formula  symmetry  case  measured  method  remark  result
AlSc₃  -  (111)-cut slab, around 10 angstroms thick, outermost scandium swapped out for zirconium  -  DFT-PBEsol  -  electronic density of states near the Fermi level (within about 0.2 eV) 1.335 states/eV per atom
tetragonal GePb₂(100) surface  I4̄m2  9.3 Å thick film  -  DFT-r2SCAN  doubtful  electronic density of states near the Fermi level (within about 0.2 eV) 0.430 states/eV per atom
orthorhombic NbPS  Immm  -  a = 3.438, b = 4.725, c = 11.88 Å (diffraction, on the paper's own axes), density 5.29 g/cm³ (powder)  DFT-PBE  -  unit-cell edge length a 3.459 Å; b-axis length 4.724 Å; c lattice constant 11.98 Å; crystallographic density Dx 5.289 g cm⁻³; average nearest-neighbor distance 2.477 Å; shortest interatomic distance d_min 2.247 Å
monoclinic MoS₄W  Cm  two-dimensional structure, 1-layer-thick film  -  PBE+D3(BJ)  -  cleavage energy 0.54 J/m2
M'-O₄TaY  -  -  -  DFT-PBE  -  shortest interatomic distance d_min 1.888 Å
monoclinic NbO₄W  P2₁/c  -  -  DFT-PBE  -  unit-cell edge length a 5.027 Å; b-axis length 5.066 Å; c lattice constant 5.056 Å; crystallographic density Dx 8.791 g cm⁻³; average nearest-neighbor distance 2.035 Å; lattice angle β of the conventional cell 91.19 degrees
rhombohedral CdHgS₅Zn₃  R3m  -  -  PET-OMat-S (machine-learned potential)  -  elastic tensor component C44 22.03 GPa
Sr2OS  R-3m  (11-20) surface, 3.9 Å film  -  SevenNet-0 (machine-learned potential)  -  E_surf 0.50 J/m2
orthorhombic FeMo  Cmme  -  -  DFT-PBE  -  magnetic moment per atom 1.10 Bohr magnetons per atom
In5GaN6  P31m  Sn substituting for In (site 2 of 2), 1 in 15  -  WC  doubtful: it includes the strain energy of another functional's geometry  energy of substitution 0.44 eV
cubic F₂Sr(111) surface  Fm3̄m  16.6 Å thick film  -  DFT-r2SCAN  -  calculated lowest direct bandgap 7.394 eV
orthorhombic N₅Sc₃Y₂  Immm  -  -  DFT-PBEsol  without LO-TO splitting  ω_max(Γ) 625 cm-1
NbWC2  P4/mmm  -  -  PW91  -  electronic density of states near the Fermi level (within about 0.4 eV) 0.423 states/eV per atom
VSn2S6  C2/m  sheet, 2 layers  -  DFT-PBE  doubtful  electronic density of states near the Fermi level (within about 0.2 eV) 0.246 states/eV per atom; spin polarization P close to the Fermi level 90.07 %
Fe3Co2  Fmmm  (010) surface, 6.0 Å film  -  DFT-PBEsol  doubtful  E_surf 1.95 J/m2
ThP  Pm-3m  -  ThP (Fm-3m): volume 24.69 Å³/atom (diffraction)  DFT (LDA)  -  V/N 21.4 Å³/atom